Simulation summary

We ran a fit to the RPA's screening (on r²SCAN's bands) on ordered Cs$_{2}$TeSe$_{1.5}$S$_{0.5}$ (space group No. 6) and found that its reciprocal screening length is 1.14 Å⁻¹.
We ran r²SCAN on Be$_{4}$Zn$_{3}$B$_{12}$ (beryllium zinc boride) (space group No. 223) and found that its heat of formation is 0.29 eV atom⁻¹.
We ran r²SCAN on Sc$_{6}$O$_{5}$N (space group No. 164) and found that its α²F-weighted log-average phonon energy from r2SCAN is 18.5 meV, its clean-limit London penetration depth is 52 nm, its intrinsic coherence length ξ$_{0}$ from r²SCAN is 27 nm, its relative width of the superconducting gap distribution on the Fermi surface (r2SCAN functional) is 57 % and its λ⟨ω²⟩ (r2SCAN) is 819 meV².
We ran Boltzmann equation in r²SCAN, with Zr's mass set to 178.5 on Li$_{3}$Zr$_{4}$Ni$_{4}$In$_{3}$Sn (space group No. 160) (temperature: 300, mass of: Zr, mass: 178.5) and found that its Tr(κ$_{ph}$)/3 at T = 300 K from the phonon Boltzmann equation at the r2SCAN level, with one atomic species assigned a different mass is 7.60 W/(m K), its maximum directional κ$_{L}$ at 300 K from the r2SCAN phonon Boltzmann transport equation with one element's mass modified is 7.90 W/(m K), its lattice thermal conductivity along the least conductive direction at 300 K (BTE, r2SCAN, one element's atomic mass modified) is 7.44 W/(m K), its κ$_{L}$,max/κ$_{L}$,min at 300 K (r²SCAN, BTE, mass of one element modified) is 1.06, its orientationally averaged lattice thermal conductivity κ$_{l}$ at 300 K with monoisotopic elements and mass substitution on one species (Peierls–Boltzmann equation, r2SCAN) is 7.90 W/(m K) and its mean relative phonon linewidth at 300 K (BTE, r2SCAN, one element's mass changed) is 0.59 %.
We ran r²SCANh on ordered In$_{0.4}$Al$_{0.6}$As (space group No. 119) and found that its theoretical band gap E$_{g}$ is 1.80 eV.
We ran HSE on delafossite silver gallium oxide (space group No. 166) and found that its theoretical minimum direct band gap is 3.45 eV and its theoretical E$_{g}$ (with SOC) is 2.02 eV. Measurements on AgGaO2 (R-3m) find a band gap of 2.5 eV (3-layer polytype, powder, diffuse reflectance). Measurements on AgGaO2 (Pna21) find a band gap of 2.2 eV (powder).
When La2Ni2Te (space group R-3m) is calculated with r²SCAN, the shear modulus is 19 GPa and the tensile modulus is 53 GPa.
We ran r²SCAN on Ir$_{3}$AlGe$_{3}$ (iridium aluminum germanide) (space group No. 92) and found that its bulk modulus B$_{0}$ is 175 GPa.